Calculated properties

Task: estimate the PBEsol result for MoW₃VC₄N (Cm) (+0.75% uniaxial strain parallel to [100]).
Answer: D(E) averaged from about 0.2 eV below to about 0.2 eV above EF 0.166 states/eV per atom, strain energy 1.338 meV/atom and σ (uniaxial, tension positive) 5.909 GPa

Q: What does LDA give for In5NSb4 (R3m)?
A: The D(E) averaged from about 0.2 eV below to about 0.2 eV above EF is 0.185 states/eV per atom.

Q: What does r2SCAN+rVV10 give for NbTa₂HfC₄ (Cm) (-2.25% (001) biaxial strain, out-of-plane dimension fixed)?
A: The D(E) averaged from about 0.2 eV below to about 0.2 eV above EF is 0.283 states/eV per atom.

Task: estimate the LAK result for ordered Sn₀.₆₂₅Si₀.₃₇₅ (P3m1).
Answer: D(E) averaged from about 0.2 eV below to about 0.2 eV above EF 0.115 states/eV per atom

Q: What does r²SCAN give for PtNiAsI (P3m1)?
A: The D(E) averaged from about 0.2 eV below to about 0.2 eV above EF is 0.593 states/eV per atom and the average band velocity magnitude at EF is 3.477 10⁵ m/s.

Task: estimate the PBEsol result for AlNiTa (Cmmm).
Answer: D(E) averaged from about 0.2 eV below to about 0.2 eV above EF 0.781 states/eV per atom

Task: estimate the r2SCAN+rVV10 result for HfTiV2Si4 (Pm) (+4.5% shear strain between [100] and [010]).
Answer: D(E) averaged from about 0.2 eV below to about 0.2 eV above EF 0.575 states/eV per atom

Q: What does SCAN give for Cu₂LaGe₂ (I4/mmm)?
A: The D(E) averaged from about 0.2 eV below to about 0.2 eV above EF is 0.263 states/eV per atom.

Q: What does PBEsol give for TeMoS₆ (P4/mmm) (at a pressure of 4 GPa) (remark: doubtful)?
A: The D(E) averaged from about 0.2 eV below to about 0.2 eV above EF is 0.650 states/eV per atom.

Q: What does revPBE give for NiRuHf₂Si₂ (R3̄m) (remark: doubtful)?
A: The D(E) averaged from about 0.2 eV below to about 0.2 eV above EF is 0.269 states/eV per atom.

Task: estimate the r²SCAN result for NbPbSr₂O₆ (P4/mmm) (using the Sr₂TiNbO₆ cell parameters).
Answer: D(E) averaged from about 0.2 eV below to about 0.2 eV above EF 0.209 states/eV per atom

Q: What does GFN1-xTB (tight binding) give for CrNb₂Se₄ (C2/m) (+2% uniaxial strain parallel to [100])?
A: The D(E) averaged from about 0.2 eV below to about 0.2 eV above EF is 1.732 states/eV per atom, the strain energy is 2.516 meV/atom and the σ (uniaxial, tension positive) is 2.390 GPa.

Q: What does r²SCAN give for NiCuAl5 (Cm)?
A: The D(E) averaged from about 0.2 eV below to about 0.2 eV above EF is 0.317 states/eV per atom.

Task: estimate the PBEsol result for breithauptite (NiSb) (P6₃/mmc) (+2% [0001] uniaxial strain, lateral dimensions fixed).
Answer: D(E) averaged from about 0.2 eV below to about 0.2 eV above EF 0.501 states/eV per atom, average band velocity magnitude at EF 6.222 10⁵ m/s, strain energy 3.581 meV/atom and σ (uniaxial, tension positive) 3.702 GPa

Q: What does TPSS give for TiSi (Cmmm) (-0.8% uniaxial strain parallel to [001])?
A: The D(E) averaged from about 0.2 eV below to about 0.2 eV above EF is 0.559 states/eV per atom.

Task: estimate the PBE result for TiW₂GeSi₅ (I4mm) (biaxially strained by +2% in the (001) plane).
Answer: D(E) averaged from about 0.2 eV below to about 0.2 eV above EF 0.250 states/eV per atom

Task: estimate the r²SCAN result for NbHf₂TiSi₄ (Pmmm).
Answer: D(E) averaged from about 0.2 eV below to about 0.2 eV above EF 0.482 states/eV per atom

Task: estimate the LDA result for TiNb3Al2C2 (P3m1) (-1.2% biaxial strain in the (0001) plane).
Answer: D(E) averaged from about 0.2 eV below to about 0.2 eV above EF 0.352 states/eV per atom

Task: estimate the PBE result for NiCoSi₂ (Pmn2₁) (biaxially strained by -1% in the (100) plane).
Answer: D(E) averaged from about 0.2 eV below to about 0.2 eV above EF 0.341 states/eV per atom, strain energy 0.672 meV/atom and mean in-plane stress σ∥ (positive = tensile) -1.101 GPa

Q: What does optB88-vdW give for PtHfTe₄ (P2/m) (at a pressure of 4 GPa)?
A: The D(E) averaged from about 0.2 eV below to about 0.2 eV above EF is 0.397 states/eV per atom.

Q: What does revPBE give for Al₄CuIr (Cmmm)?
A: The D(E) averaged from about 0.2 eV below to about 0.2 eV above EF is 0.371 states/eV per atom.

Q: What does rev-vdW-DF2 give for Ag2CuIn (P3m1) (-0.75% biaxial strain in the (0001) plane) (remark: doubtful: the k-mesh, or the interpolation on it, may be too coarse)?
A: The D(E) averaged from about 0.2 eV below to about 0.2 eV above EF is 0.296 states/eV per atom.

Task: estimate the LDA result for a sheet of VSnSe4 (on the lattice of TaSnSe4).
Answer: D(E) averaged from about 0.2 eV below to about 0.2 eV above EF 0.510 states/eV per atom

Q: What does PBE+D3(BJ) give for ReMoS₃Te (P3m1) (at a pressure of 2 GPa)?
A: The D(E) averaged from about 0.2 eV below to about 0.2 eV above EF is 0.471 states/eV per atom, the spin polarization around the Fermi energy is 9.92 % and the highest spin magnetic moment among all atomic sites is 0.376 μ_B.

Task: estimate the LDA result for Mn3Fe2Ni5 (P4/mmm) (+0.75% biaxial strain in the (001) plane).
Answer: D(E) averaged from about 0.2 eV below to about 0.2 eV above EF 0.993 states/eV per atom, spin polarization around the Fermi energy -56.94 % and highest spin magnetic moment among all atomic sites 3.409 μ_B

Q: What does PBE give for a sheet of Y₃Se₄?
A: The D(E) averaged from about 0.2 eV below to about 0.2 eV above EF is 0.265 states/eV per atom.

Task: estimate the r²SCAN result for VHfSi₂ (Pmmm).
Answer: D(E) averaged from about 0.2 eV below to about 0.2 eV above EF 0.631 states/eV per atom

Q: What does PBEsol give for Zn₂Ca (Imma) (at a pressure of 3 GPa)?
A: The D(E) averaged from about 0.2 eV below to about 0.2 eV above EF is 0.503 states/eV per atom and the Tm is 1100 K.
Measurements on Zn2Ca (Imma) at ambient pressure find a melting point of 977 K.

Task: estimate the LDA result for AlNiBi₂O₆ (R3).
Answer: D(E) averaged from about 0.2 eV below to about 0.2 eV above EF 0.327 states/eV per atom, spin polarization around the Fermi energy 99.17 % and highest spin magnetic moment among all atomic sites 0.740 μ_B

Q: What does LDA give for Au3Ag3Sn2 (Pmm2) (at 5 GPa)?
A: The D(E) averaged from about 0.2 eV below to about 0.2 eV above EF is 0.304 states/eV per atom.

Q: What does PBEsol give for Pb₂Ni₃La (P6/mmm)?
A: The D(E) averaged from about 0.2 eV below to about 0.2 eV above EF is 1.123 states/eV per atom.

Q: What does WC give for cubic LaTiO3 (Pm-3m) (+2.4% biaxial strain in the (001) plane)?
A: The D(E) averaged from about 0.2 eV below to about 0.2 eV above EF is 0.409 states/eV per atom and the mean in-plane stress σ∥ (positive = tensile) is 8.351 GPa.